Calculated properties

Formula; Space group; Case; Functional; Remark; Result; measured
InAl4AsSb4; Imm2; -; optPBE-vdW; -; conduction-band effective mass 0.07 m0; -
MoPt2Se6; #12; -; MGGAC; -; "average DOS within approximately ±0.2 eV of the Fermi level 0.251 states/eV per atom; spin polarization ratio near the Fermi energy 74.15 %; maximum local spin moment 1.937 μ_B"; -
2H-NbS2; P63/mmc; -; rev-vdW-DF2; doubtful: a label or description may not fit the structure that was computed; formation energy -1.21 eV atom⁻¹; NbS2 (phase not stated): formation enthalpy -356 kJ/mol, or -1.23 eV/atom (298.15 K)
L12 PdCu3; Pm-3m; -; optB86b-vdW; -; mean atomic volume 12.5 Å³/atom; volume 12.56 Å³/atom (diffraction)
Fe8Pt6CoPd; P-1; at 5 GPa; r²SCAN; -; calculated electronic band gap 0.00 eV; -
La4AsP2Se; P2/m; -; HSE06; -; bulk modulus K 76 GPa; -
orthorhombic barium silicide; -; +0.75% equibiaxial strain in (010); HSE06; -; calculated lowest direct band-gap energy E_dir 1.518 eV; BaSi2 (Pnma): smallest direct gap 1.39 eV (film, 500 nm, 295 K, direct absorption edge from photocurrent spectrum)
CuZnO2; #156; -; r²SCAN; -; "average DOS within approximately ±0.2 eV of the Fermi level 0.665 states/eV per atom; mean carrier speed at the Fermi energy 2.212 10⁵ m/s"; -